How well do first-principles methods describe parafransoletite (Ca3Be2(HPO4)2(PO4)2·4H2O)?

Volume: measured: 9.86 Å³/atom (diffraction) | calculated: r2SCAN meta-GGA 9.79 Å³/atom
Density: measured: 2.56 g/cm³ (parafransoletite, X-ray cell) | calculated: r2SCAN meta-GGA 2.58 g/cm³